At the r2SCAN+D3(BJ) level, 4H-GaSe (+2% uniaxial strain along [11-20]) shows a computed band gap of 1.28 eV. Experiment gives GaSe (P63mc) a band gap of 2.3 eV (film, 3 layers, 77 K, scanning tunnelling spectroscopy). At the r2SCAN+rVV10 level, cubic spinel In$_2$CdO$_4$ (+2.4% biaxial strain in the (111) plane) shows an energy relative to the unstrained cell of 11.69 meV/atom and a mean in-plane stress, positive in tension of 5.554 GPa. At the hybrid DFT (HSE06) level, anhydrous copper nitroprusside (CuFeC$_5$N$_6$O) (-2.4% biaxial strain in the (001) plane) shows a lattice constant a of 6.933 Å, a lattice constant c of 11.11 Å, a density of 1.738 g/cm³, a mean distance to the nearest neighbour of 1.231 Å, a longest distance from N to its first shell of neighbours of 1.152 Å and a strain normal to the (001) plane of 0.749 %. At the MS-PBEl level, rhombohedral InSc$_2$Se (R$\bar{3}$m, rhombohedral) shows a formation energy of -1.02 eV/atom. According to AM05, cubic InNaCs$_2$Cl$_6$ (Fm$\bar{3}$m, cubic) has a volume of 30.4 Å³/atom. According to hybrid DFT (HSE06), orthorhombic Al$_2$STe$_2$ (Imm2, orthorhombic) has a volume of 29.8 Å³/atom. At the PET-OMAD-S (machine-learned potential) level, rock-salt SrO shows a bulk modulus of 88 GPa. Experiment gives it a bulk modulus of 91.2 GPa (adiabatic). At the BEEF-vdW level, tetragonal Ti$_3$Si (I4/mmm, tetragonal) shows a density of states within about 0.2 eV of the Fermi level of 0.968 states/eV per atom and a mean Fermi velocity of 2.487 10⁵ m/s. According to DFT (r2SCAN), cubic GaAl$_3$ (Pm$\bar{3}$m, cubic) has an elastic constant C44 of 25.16 GPa, a Poisson's ratio (Hill average) of 0.391, a longitudinal speed of sound in a polycrystal of 5.280 km/s, a transverse speed of sound in a polycrystal of 2.234 km/s and an elastic Debye temperature of 297.8 K. According to DFT (PBEsol), tetragonal AlIr$_2$ZrY (I$\bar{4}$m2, tetragonal) (+1.2% uniaxial strain along [001]) has a lowest optical phonon at the zone centre (negative if imaginary) of 88.68 cm⁻¹. At the vdW-DF3-opt2 level, monoclinic GaAlSSe$_2$ (Cc, monoclinic) (remark: doubtful: it includes the strain energy of another functional's geometry) shows a formation energy of -0.76 eV/atom. According to HSE12s+SOC, tetragonal PdLaGeN (P4/nmm, tetragonal) has a density of states within about 0.2 eV of the Fermi level of 0.319 states/eV per atom. At the r2SCAN+rVV10 level, cubic Co$_4$IrHf (F$\bar{4}$3m, cubic) (remark: doubtful: the average over energy may be far from the value at the Fermi level itself, and can even change the other way) shows a density of states within about 0.2 eV of the Fermi level of 0.866 states/eV per atom and a spin polarisation near the Fermi level of -43.93 %. According to hybrid DFT (HSE06), LaCu2InO4 (P-3m1) has a computed smallest direct gap of 2.377 eV. According to DFT (r2SCAN), cubic GaSc$_3$O (Pm$\bar{3}$m, cubic) has a density of 4.492 g/cm³, a mean distance to the nearest neighbour of 2.348 Å, a lattice constant a of 4.337 Å and a mean distance from the Ga site to its 12 nearest neighbours of 3.066 Å. At the PET-OMat-S (machine-learned potential) level, trigonal Al$_2$Mo$_3$Ta$_3$C$_4$ (P$\bar{3}$m1, trigonal) shows an elastic constant C44 of 131.6 GPa, a Poisson's ratio (Hill average) of 0.266, a longitudinal speed of sound in a polycrystal of 6.013 km/s, a transverse speed of sound in a polycrystal of 3.394 km/s and an elastic Debye temperature of 478.7 K. According to evGW0@r2SCAN, zinc-blende BeSe (-1.2% biaxial strain in the (111) plane) has a computed band gap of 4.01 eV. Measurements on unstrained BeSe (F-43m) find a band gap of 4.0 eV. At the DFT (PBEsol) level, tetragonal Pt$_2$Ru$_4$NbTa (I4/mmm, tetragonal) (remark: without LO-TO splitting) shows a highest zone-center phonon frequency of 246 cm-1. At the r2SCAN+rVV10 level, orthorhombic BN (Fmm2, orthorhombic) (+1% biaxial strain in the (010) plane) shows a longest distance from B to its first shell of neighbours of 1.459 Å and a strain normal to the (010) plane of 0.116 %. According to r2SCAN+D4, hexagonal Ca$_3$BBiO$_3$ (P6$_3$/mmc, hexagonal) (on the lattice of Ca3BSbO3) has a computed smallest direct gap of 2.636 eV. According to PET-OMAD-S (machine-learned potential), MgCdZnSe3 (P63mc) has an elastic constant C44 of 13.75 GPa, a Poisson's ratio (Hill average) of 0.352, a longitudinal speed of sound in a polycrystal of 3.926 km/s, a transverse speed of sound in a polycrystal of 1.874 km/s and an elastic Debye temperature of 213.1 K. According to DFT (PBEsol), tetragonal Co$_3$Ni$_2$ (I4/mmm, tetragonal) has a net magnetic moment of 1.25 μB/atom. In experiments on Co0.6Ni0.4 (alloy, Fm-3m), the saturation moment per atom is 1.33 μB. According to HSE06+D3, tetragonal SiCl$_4$ (I$\bar{4}$2m, tetragonal) (on the lattice of SiBr4) has a mean distance to the nearest neighbour of 2.018 Å and a mean distance from the Cl site to its first shell of neighbours of 2.018 Å. At the DFT (PBEsol) level, trigonal OsCa$_2$O$_6$ (P$\bar{3}$, trigonal) shows a bulk modulus of 83 GPa.